DFT results

When a (010) slab of orthorhombic Ti2PdO6 [#65] is calculated with r2SCAN meta-GGA, the surface energy per unit area is 0.89 J/m².
We ran r²SCAN+U on rhombohedral WMn3O6 [#148] and found that its net magnetization is 0.00 μB per atom.
When a (110) slab of monoclinic FeBrCl2 [#15] is calculated with r²SCAN+U+rVV10, the ionization potential (IP) is 7.15 eV.
We ran r2SCAN meta-GGA on tetragonal Zn2MnHf [#139] and found that its mass per unit volume is 9.53 g/cm3, its decomposition energy (negative if stable) is 145 meV/atom, its E_coh is 3.22 eV per atom and its DOS(EF) is 0.54 per eV per atom.
Experimentally, Zr0.5Ti0.5O2 (orthorhombic, Pbcn) has a density of 5.15 g/cm³ (theoretical density from unit cell). We ran r²SCAN+U on triclinic ordered Zr0.5Ti0.5O2 [#2] and found that its mass per unit volume is 4.35 g/cm3.
When MgCdSe2 [I-42d] is calculated with G0W0 with the Wannier-Mott model (from r²SCAN) (remark: with the binding by the Wannier-Mott model), the computed G0W0+BSE optical gap is 3.02 eV.
Experiment gives TiO2 (P42/mnm) a volume of 10.41 Å³/atom (diffraction). When trigonal titanium dioxide [#162] (spin polarization neglected) is calculated with r²SCAN+U, the mean atomic volume is 10.2 A^3/atom.
We ran r²SCAN+DMFT on the frontier bands at 600 K with U = 2.8 eV and J = 0 eV, paramagnetic on Li2RuTaO6 [Pc] (u: 2.8, j: 0.0, bands: r2scan, kelvin: 600) and found that its single-axis long-lived local moment of the paramagnetic phase with the frontier bands treated in DMFT is 1 μ_B.